Crystal & Space group & System & Theory & Remark & Result & measured \\
\hline
Fe7Co2Al3 & Immm & Immm order with 67% unlike pairs & PBEsol & - & unit-cell edge length a 3.992 Å; b lattice parameter 5.652 Å; lattice constant c 11.98 Å; crystal density 7.244 g/cm^3; average nearest-neighbour interatomic distance 2.437 Å & - \\
monoclinic C$_{22}$H$_{12}$S$_2$ & #4 & - & rVV10 & - & unit-cell edge length a 6.125 Å; b lattice parameter 7.479 Å; lattice constant c 16.11 Å; crystal density 1.533 g/cm^3; average nearest-neighbour interatomic distance 1.213 Å; angle between the a and c axes of the conventional cell 92.16 degrees & a = 6.187, b = 7.662, c = 16.21 Å (single crystal, 293 K, single-crystal X-ray diffraction, on the paper's own axes) \\
Ti$_{2}$MnIr$_{2}$NiAl$_{2}$ & P-4m2 & - & PBEsol & - & unit-cell edge length a 4.195 Å; lattice constant c 6.003 Å; crystal density 10.18 g/cm^3; average nearest-neighbour interatomic distance 2.565 Å & - \\
rhombohedral CdFe$_6$Si & #166 & spins ferromagnetic & PBEsol & - & unit-cell edge length a 4.057 Å; lattice constant c 20.04 Å; crystal density 8.296 g/cm^3; average nearest-neighbour interatomic distance 2.391 Å & - \\
orthorhombic AsHf$_2$KO$_6$ & #38 & at 6 GPa & r²SCAN & - & unit-cell edge length a 8.057 Å; b lattice parameter 5.635 Å; lattice constant c 5.839 Å; crystal density 7.103 g/cm^3; average nearest-neighbour interatomic distance 2.028 Å & - \\
rhombohedral C$_3$CrNb$_3$ & #160 & - & r²SCAN & - & unit-cell edge length a 3.098 Å; lattice constant c 29.20 Å; crystal density 7.527 g/cm^3; average nearest-neighbour interatomic distance 2.137 Å; shortest bond length from Nb to its first coordination sphere 2.168 Å; longest center-to-vertex distance in the Nb coordination polyhedron 2.261 Å & - \\
orthorhombic AlNi$_4$Ru$_3$ & #47 & +1.5% biaxial strain in the (001) plane & r²SCAN & - & unit-cell edge length a 3.692 Å; b lattice parameter 3.693 Å; lattice constant c 7.127 Å; crystal density 9.653 g/cm^3; average nearest-neighbour interatomic distance 2.562 Å; shortest bond length from Al to its first coordination sphere 2.565 Å & - \\
zircon-type O$_4$ScV & #141 & -3% biaxial strain in the (110) plane & HSE06 & - & unit-cell edge length a 6.815 Å; lattice constant c 5.927 Å; crystal density 3.867 g/cm^3; average nearest-neighbour interatomic distance 1.761 Å; shortest bond length from O to its first coordination sphere 1.685 Å; longest center-to-vertex distance in the O coordination polyhedron 1.685 Å & unstrained O4ScV (I41/amd): density 3600 kg/m³, or 3.6 g/cm³; unstrained O4ScV (zircon, I41/amd): a = 6.779, c = 6.135 Å (300 K, neutron powder diffraction) \\
cubic LiNbRuSi & #216 & - & PBEsol & - & unit-cell edge length a 5.985 Å; crystal density 7.096 g/cm^3; average nearest-neighbour interatomic distance 2.591 Å & - \\
ilmenite CdO$_3$Sn & #148 & - & HSE06 & - & unit-cell edge length a 5.474 Å; lattice constant c 15.11 Å; crystal density 7.090 g/cm^3; average nearest-neighbour interatomic distance 2.086 Å & a = 5.453, c = 14.96 Å (ilmenite, 298 K); CdO3Sn (perovskite type, Pnma): density 7.615 g/cm³ (X-ray cell volume) \\
orthorhombic AuCuPd$_4$Sn$_2$ & #47 & -3% biaxial strain in the (001) plane & r²SCAN & - & unit-cell edge length a 3.828 Å; b lattice parameter 3.882 Å; lattice constant c 8.535 Å; crystal density 12.09 g/cm^3; average nearest-neighbour interatomic distance 2.731 Å; shortest bond length from Sn to its first coordination sphere 2.736 Å & - \\
monoclinic S$_4$Se$_4$Sn$_3$Ti & #6 & +1.5% uniaxial strain along [010] & r2SCAN+rVV10 & - & unit-cell edge length a 6.425 Å; b lattice parameter 3.737 Å; lattice constant c 12.13 Å; crystal density 4.837 g/cm^3; average nearest-neighbour interatomic distance 2.577 Å; shortest bond length from Ti to its first coordination sphere 2.429 Å & - \\
rhombohedral FH$_4$Na$_5$ & #166 & +1% biaxial strain in the (0001) plane & HSE06 & - & unit-cell edge length a 3.404 Å; lattice constant c 41.16 Å; crystal density 1.664 g/cm^3; average nearest-neighbour interatomic distance 2.393 Å; shortest bond length from H to its first coordination sphere 2.404 Å; longest center-to-vertex distance in the H coordination polyhedron 2.405 Å & - \\
hexagonal CMnN$_2$ & #194 & - & r²SCAN & not the ground state & unit-cell edge length a 3.345 Å; lattice constant c 9.543 Å; crystal density 3.410 g/cm^3; average nearest-neighbour interatomic distance 1.484 Å & - \\
orthorhombic Cd$_2$Cu$_4$HfS$_8$Sn & #38 & +1.6% uniaxial strain along [100] & HSE06 & - & unit-cell edge length a 8.087 Å; b lattice parameter 7.957 Å; lattice constant c 10.73 Å; crystal density 4.966 g/cm^3; average nearest-neighbour interatomic distance 2.382 Å; shortest bond length from Hf to its first coordination sphere 2.397 Å & - \\
rhombohedral F$_6$MoPb & #148 & - & PBEsol & - & unit-cell edge length a 5.808 Å; lattice constant c 15.34 Å; crystal density 4.638 g/cm^3; average nearest-neighbour interatomic distance 2.016 Å & - \\
WPdNi6 & P4/mmm & - & r²SCAN & - & unit-cell edge length a 3.598 Å; lattice constant c 7.178 Å; crystal density 11.48 g/cm^3; average nearest-neighbour interatomic distance 2.508 Å & - \\
monoclinic HfS$_8$Sn$_2$Zr & #12 & +2.4% biaxial strain in the (001) plane & r²SCAN & - & unit-cell edge length a 13.11 Å; b lattice parameter 7.520 Å; lattice constant c 7.349 Å; crystal density 4.298 g/cm^3; average nearest-neighbour interatomic distance 2.566 Å; shortest bond length from Sn to its first coordination sphere 2.573 Å & - \\
chalcopyrite As$_2$SiZn & - & +1.2% uniaxial strain along [001] & HSE06 & - & unit-cell edge length a 5.602 Å; lattice constant c 11.05 Å; crystal density 4.658 g/cm^3; average nearest-neighbour interatomic distance 2.391 Å; shortest bond length from Zn to its first coordination sphere 2.466 Å; longest center-to-vertex distance in the Zn coordination polyhedron 2.466 Å & unstrained As2SiZn (I-42d): density 4.69 g/cm³ (298 K, pycnometry); unstrained As2SiZn (chalcopyrite, I-42d): a = 5.61, c = 10.88 Å (298 K) \\
monoclinic O$_4$SiSn & #9 & - & r²SCAN & - & unit-cell edge length a 9.657 Å; b lattice parameter 5.031 Å; lattice constant c 8.874 Å; crystal density 3.580 g/cm^3; average nearest-neighbour interatomic distance 1.670 Å; angle between the a and c axes of the conventional cell 114.9 degrees & - \\
SrPd5Ge2 & Immm & - & r²SCAN & - & unit-cell edge length a 3.981 Å; b lattice parameter 7.187 Å; lattice constant c 10.02 Å; crystal density 8.859 g/cm^3; average nearest-neighbour interatomic distance 2.545 Å; shortest bond length from Pd to its first coordination sphere 2.431 Å & - \\
monoclinic CoF$_4$Ge & #15 & at 3 GPa & HSE06 & - & unit-cell edge length a 7.032 Å; b lattice parameter 10.83 Å; lattice constant c 5.102 Å; crystal density 4.574 g/cm^3; average nearest-neighbour interatomic distance 2.033 Å; Co-site bond length averaged over the 6 nearest neighbours 2.044 Å & - \\
tetragonal CaCuGa$_2$Pd & #119 & - & r²SCAN & - & unit-cell edge length a 4.319 Å; lattice constant c 9.894 Å; crystal density 6.288 g/cm^3; average nearest-neighbour interatomic distance 2.633 Å; shortest bond length from Pd to its first coordination sphere 2.470 Å; longest center-to-vertex distance in the Pd coordination polyhedron 2.470 Å & - \\
monoclinic Ca$_2$Cd$_3$Cu$_2$ & #12 & -0.8% biaxial strain in the (001) plane & r²SCAN & - & unit-cell edge length a 10.17 Å; b lattice parameter 4.324 Å; lattice constant c 7.523 Å; crystal density 5.991 g/cm^3; average nearest-neighbour interatomic distance 2.771 Å; shortest bond length from Cd to its first coordination sphere 2.679 Å & - \\
Ta2Zn & Fmmm & +2% uniaxial strain along [010] & r²SCAN & - & unit-cell edge length a 3.511 Å; b lattice parameter 4.401 Å; lattice constant c 13.18 Å; crystal density 13.94 g/cm^3; average nearest-neighbour interatomic distance 2.783 Å; shortest bond length from Ta to its first coordination sphere 2.783 Å & - \\
LiH3N3C3Se3Cl & R3m & - & HSE06+D3 & - & unit-cell edge length a 8.979 Å; lattice constant c 10.89 Å; crystal density 2.361 g/cm^3; average nearest-neighbour interatomic distance 1.417 Å; shortest bond length from H to its first coordination sphere 1.018 Å; longest center-to-vertex distance in the H coordination polyhedron 1.018 Å & - \\
monoclinic AgAl$_5$NbW$_2$ & #5 & -1% biaxial strain in the (100) plane & r²SCAN & - & unit-cell edge length a 4.506 Å; b lattice parameter 9.757 Å; lattice constant c 6.798 Å; crystal density 8.215 g/cm^3; average nearest-neighbour interatomic distance 2.617 Å; shortest bond length from Ag to its first coordination sphere 2.484 Å & - \\
MgZr2Mo & P4/mmm & +2.25% uniaxial strain along [001] & r²SCAN & - & unit-cell edge length a 3.421 Å; lattice constant c 7.123 Å; crystal density 6.029 g/cm^3; average nearest-neighbour interatomic distance 2.938 Å; shortest bond length from Mo to its first coordination sphere 2.866 Å; longest center-to-vertex distance in the Mo coordination polyhedron 2.866 Å & - \\
C8H8I4 & P21/c & +1% uniaxial strain along [010] & r2SCAN+D3(BJ) & - & unit-cell edge length a 6.827 Å; b lattice parameter 13.26 Å; lattice constant c 8.569 Å; crystal density 3.300 g/cm^3; average nearest-neighbour interatomic distance 1.344 Å; shortest bond length from I to its first coordination sphere 2.106 Å & - \\
monoclinic Al$_6$NiTi & #12 & at 2.5 GPa & r²SCAN & - & unit-cell edge length a 8.970 Å; b lattice parameter 3.884 Å; lattice constant c 7.206 Å; crystal density 3.851 g/cm^3; average nearest-neighbour interatomic distance 2.603 Å; shortest bond length from Ti to its first coordination sphere 2.706 Å & - \\
Sr3Al2Sn4 & C2/m & - & PBEsol & - & unit-cell edge length a 12.77 Å; b lattice parameter 4.549 Å; lattice constant c 9.359 Å; crystal density 5.103 g/cm^3; average nearest-neighbour interatomic distance 2.951 Å; angle between the a and c axes of the conventional cell 108.7 degrees & - \\
MgZnS2 & P-4m2 & +1.5% biaxial strain in the (001) plane & PBEsol & - & unit-cell edge length a 3.940 Å; lattice constant c 5.423 Å; crystal density 3.034 g/cm^3; average nearest-neighbour interatomic distance 2.371 Å; shortest bond length from Zn to its first coordination sphere 2.349 Å; longest center-to-vertex distance in the Zn coordination polyhedron 2.349 Å & - \\